Q: What does r²SCAN give for Cd3SeS2 (Imm2, orthorhombic)?
A: The magnetic moment per atom is 0.00 μB per atom.

Q: What does r²SCAN+rVV10 give for Li2Rb2GeO4 (P-1, triclinic)?
A: The shear elastic modulus is 26 GPa and the Young's modulus E is 66 GPa.

Task: estimate the an independent-particle absorption spectrum (r²SCAN+rVV10, shifted to G0W0's gap) result for ZnSr2SbP (Cmc21, orthorhombic) (remark: by direct transitions alone, 1.29 eV above the indirect gap).
Answer: E(α = 1 μm⁻¹) 2.25 eV

Q: What does r²SCAN give for the CrMg2Lu3S8 (01-12) surface (R-3m, rhombohedral)?
A: The ionisation energy is 6.03 eV.

Q: What does r²SCAN give for Sc3FeC4 (Immm)?
A: The CIELAB chroma is 5, the CIE L* is 72, the a* value is 1, the b* component in CIE L*a*b* color space is 5, the lowest of the three principal plasma energies is 1.57 eV and the median-to-maximum ratio of the plasma frequencies along the three principal axes is 0.68.

Task: estimate the r²SCAN result for the (112) surface of LaIr2Ge2 (P4/nmm).
Answer: work function φ 3.92 eV

Task: estimate the G0W0@r²SCAN (with r²SCAN's spin-orbit coupling added) result for ordered Mg0.5Hg0.5SiP2 (I-4, tetragonal).
Answer: minimum vertical band gap from one-shot GW with spin-orbit coupling 2.33 eV and computed minimum direct gap minus fundamental gap from G0W0 with spin-orbit coupling 0.02 eV

Q: What does r²SCAN+rVV10 give for the Cu3Ti2 (100) surface (P4/nmm, tetragonal)?
A: The surface energy is 2.52 J/m².

Q: What does PBEsol give for Ti6N5 (C2/m, monoclinic)?
A: The heat of formation is -1.85 eV per atom.

Task: estimate the HSE06+D3 result for ZrOTe (P4/nmm) (temperature: 300).
Answer: c-axis κ_l at room temperature obtained by solving the BTE at the HSE06 level 2.81 W m-1 K-1

Task: estimate the Boltzmann equation in r²SCAN result for Ti2SnO6 (P-31m).
Answer: wave-like tunneling fraction of the lattice thermal conductivity at room temperature from the Boltzmann transport equation with r2SCAN 7.95 %, lattice thermal conductivity anisotropy κ_max/κ_min at room temperature (r2SCAN) 1.03, lowest directional κ_L at room temperature (r2SCAN) 7.73 W m-1 K-1, mean relative phonon linewidth at room temperature (r2SCAN) 5.7 % and BTE-calculated mean phonon thermal conductivity κ_ph at room temperature using the r²SCAN functional 7.90 W m-1 K-1

Task: estimate the harmonic phonons in HSE06 (as a correction to r²SCAN's) result for WSc2O6 (P321, trigonal) (element: O).
Answer: one-dimensional root-mean-square displacement of oxygen at 0 K (HSE06) 0.0538 angstrom

Q: What does HSE06+D3 give for SbSeBr (Pnma)?
A: The magnetic moment per atom is 0.00 μB per atom.

Q: What does r²SCAN give for Ni4Zr3As4 (Immm, orthorhombic)?
A: The mass per unit volume is 8.06 g cm⁻³, the formation energy with respect to competing phases is 68 meV per atom, the cohesive energy per atom is 5.10 eV per atom and the density of states at the Fermi level is 0.41 per eV per atom.

Task: estimate the r²SCAN result for Zr2Se3 (C2/m, monoclinic).
Answer: volume 23.2 Å3/atom

Q: What does r²SCAN give for CsCl-type InNi?
A: The heat of formation is -0.11 eV per atom.
Experiment gives InNi (P6/mmm) a formation enthalpy of -47.35 kJ/mol (298.15 K, experimental value quoted from Schmid).

Task: estimate the r²SCAN result for the Fe4Mn (011) surface (Fmmm, orthorhombic).
Answer: surface energy 2.22 J/m²

Task: estimate the r²SCAN result for the (221) surface of YPb3 (Pm-3m).
Answer: work function φ 3.71 eV

Task: estimate the r²SCAN result for the CuSi2P3 (11-1) surface (Cc, monoclinic) (remark: may be polar).
Answer: surface energy 1.02 J/m²

Q: What does PBEsol give for In7Pt3 (Im-3m, cubic)?
A: The volume is 21.1 Å3/atom.
As measured, In7Pt3 (Im-3m) has a volume of 20.95 Å³/atom (293 K, diffraction).

Task: estimate the r²SCAN result for the (21-30) surface of NbMn2 (P63/mmc).
Answer: surface energy 2.38 J/m²

Task: estimate the r²SCAN result for ordered Sc1.5In0.5N (P63/mmc, hexagonal).
Answer: electrical resistivity of a square nanowire 8 nm wide at room temperature (r2SCAN, with any SOC correction) 21.3 μΩ cm, Drude relaxation time at room temperature (r2SCAN, with any spin-orbit correction) 16.5 fs, phonon-limited electrical resistivity at 77 K from the Ziman formula 2.28 μΩ cm, plasma frequency (r2SCAN, with any SOC correction) 4.11 eV, r2SCAN phonon-limited temperature coefficient of resistivity α at room temperature with any correction for spin-orbit coupling 0.406 % per K and ratio of worst-direction to best-direction resistivity in r2SCAN, after any SOC correction 15.70

Task: estimate the ensemble Monte Carlo (on r²SCAN's valleys corrected by HSE06) result for YGaN2 (Pna21) (bands: hse06, direction: fastest, kelvin: 300, field: 100, length: 50).
Answer: transient electron drift velocity averaged over the initial 50 nm at 100 kV/cm 1.29 10⁷ cm/s and Monte Carlo electron mobility along the field 390 cm² V⁻¹ s⁻¹

Task: estimate the r²SCAN, harmonic result for ordered In0.5GaAl0.5O3 (Pna21, orthorhombic).
Answer: minimum optical phonon frequency at q = 0 (r2SCAN, imaginary given as negative) 43 cm-1, highest Γ-point phonon frequency without LO-TO splitting (r2SCAN) 783 cm-1, minimum r2SCAN phonon frequency at cell-doubling zone-boundary points (negative if imaginary) 35 cm-1, r2SCAN imaginary soft-mode frequency (most negative value, 0 if none) 0 cm-1, upper limit of the r2SCAN phonon spectrum 787 cm-1 and mean vibrational frequency from the r²SCAN functional 397 cm-1